First-principles data

CaIrP in No. 198; r²SCAN; formation energy per atom: -1.13 eV atom⁻¹
Rb3Ba4AgHf4Nb4O24 in P-43m, temperature: 300; r²SCAN; max. principal κL (300 K, BTE, r2SCAN): 3.77 W/(m K); isotropic average of the lattice thermal conductivity tensor at 300 K without isotopic disorder (phonon Boltzmann equation, r2SCAN meta-GGA): 3.79 W/(m K); Γ_4ph/Γ_total of heat-carrying phonons at 300 K (r2SCAN, BTE): 13.6 %; MFP below which phonons contribute 50% of κ_lat at 300 K (r²SCAN, BTE): 7.4 nm; aa component of the lattice thermal conductivity tensor at 300 K (BTE with r2SCAN force constants): 3.77 W/(m K); lattice contribution to the thermal conductivity along b at 300 K (Boltzmann transport, r2SCAN meta-GGA): 3.77 W/(m K)
Mg2NiO3 in C2/m; Boltzmann equation in r2SCAN+U (remark: without scattering by spins); r2SCAN+U Boltzmann-transport phonon thermal conductivity anisotropy factor (highest/lowest direction) at T = 300 K: 1.20; κ_lat along the lowest-conductivity axis (T = 300 K, BTE, r²SCAN+U): 22.61 W/(m K); average κ_lat (r2SCAN+U, 300 K): 24.24 W/(m K)
BaY2ZrTe6 in P-31m; HSE06; calculated band-gap energy: 1.24 eV
NdB2C in No. 51; r²SCAN; phonon-limited resistivity at 300 K along the most conductive direction (r2SCAN): 15.96 uOhm cm
W3Si4O8S6 in C2/m; r2SCAN+rVV10; V/N: 15.9 Å³ per atom
Co4Cr2O9 in No. 60; r²SCAN; density: 6.27 g/cm3; decomposition energy (negative if stable): 68 meV/atom; E_coh per atom: 5.06 eV atom⁻¹
rock-salt indium(III) phosphide in No. 225; LDA; dimensionless spin-fluctuation-mediated repulsion μₛ: 0.13
platinum(IV) sulfide in No. 227, temperature: 300; r²SCAN; max. principal κL (300 K, BTE, r2SCAN): 41.52 W/(m K); isotropic average of the lattice thermal conductivity tensor at 300 K without isotopic disorder (phonon Boltzmann equation, r2SCAN meta-GGA): 42.34 W/(m K); Γ_4ph/Γ_total of heat-carrying phonons at 300 K (r2SCAN, BTE): 4.3 %; MFP below which phonons contribute 50% of κ_lat at 300 K (r²SCAN, BTE): 358.7 nm; aa component of the lattice thermal conductivity tensor at 300 K (BTE with r2SCAN force constants): 41.52 W/(m K); lattice contribution to the thermal conductivity along b at 300 K (Boltzmann transport, r2SCAN meta-GGA): 41.52 W/(m K); vs measured: PtS2 (P-3m1): thermal conductivity 85.6 W/(m K) (film, 4 nm, in the basal plane, 295 K, optothermal Raman)
Cs2AlBi2 in No. 62; r2SCAN+rVV10; density: 5.29 g/cm3; decomposition energy (negative if stable): 10 meV/atom; E_coh per atom: 2.53 eV atom⁻¹
CsBaAsSe4 in No. 62; r2SCAN+rVV10; formation energy per atom: -1.17 eV atom⁻¹
wurtzite AlN in P63mc, temperature: 300, grain: 20; r2SCAN+rVV10; lattice thermal conductivity along [001] at 300 K obtained by solving the BTE with r2SCAN force constants: 320.41 W/(m K); vs measured: thermal conductivity 2.85 W/(cm K) (2H)
LiMg4Cu4Ge4 in No. 111; r2SCAN+rVV10; density: 5.28 g/cm3; decomposition energy (negative if stable): 70 meV/atom; E_coh per atom: 3.37 eV atom⁻¹; total density of states (TDOS) at EF: 0.25 per eV per atom
(10-10)-oriented Ti2WRe5 surface in No. 166; r²SCAN; surface formation energy: 3.49 J m-2
LiMgPdSn-type TiFeCoAl, temperature: 300, bands: hse06, carriers: holes, doping: 19; strained cells' levels (r2SCAN, without spin-orbit coupling); hole deformation potential Ξh: 1.6 eV
K11In(PO4)4 in P1; r2SCAN+rVV10; V/N: 16.5 Å³ per atom
Cu(CO)(N2)(BF4) in No. 8; the Bethe-Salpeter equation for an X-ray absorption spectrum (on r2SCAN's bands); O K-edge XANES first-peak cross section (BSE): 7.21 Mb
(100)-oriented InSn2Cl5 surface in No. 140; r2SCAN+rVV10; surface formation energy: 0.25 J m-2
Ba2YAsO6 in No. 225, temperature: 300; Boltzmann equation in PET-MAD, on a structure that the potential relaxed and DFT didn't; relative weight of the Wigner coherence term in κ_lat at 300 K (BTE with an ML interatomic potential): 2.28 %; four-phonon scattering fraction for heat-carrying phonons at 300 K (BTE, MLIP): 7.7 %; Λ50 at 300 K (phonon BTE, MLIP): 34.2 nm; MLIP lattice thermal conductivity in the a direction at 300 K from the phonon BTE: 10.51 W/(m K); lattice thermal conductivity along the b axis at 300 K from the Boltzmann transport equation with a machine-learning potential: 10.51 W/(m K); c-axis lattice thermal conductivity at 300 K from the Boltzmann transport equation with a machine-learned potential: 10.51 W/(m K)
Zn11SiSb9As in No. 1; r²SCAN; V/N: 23.3 Å³ per atom
CdIn3AsSe4 in No. 1; r2SCAN+rVV10; shear modulus G: 17 GPa; elastic modulus: 44 GPa
Ba2Gd2Cu2Ti2O11 in No. 26; HSE06, on the structure from r2SCAN+U; high-frequency dielectric constant: 4.85
Hg2Ni3O8 in C2/m; r2SCAN+U+rVV10; K0: 161 GPa
Be5Te4S in Cc; r2SCAN+rVV10; density: 4.74 g/cm3; decomposition energy (negative if stable): 49 meV/atom; E_coh per atom: 3.82 eV atom⁻¹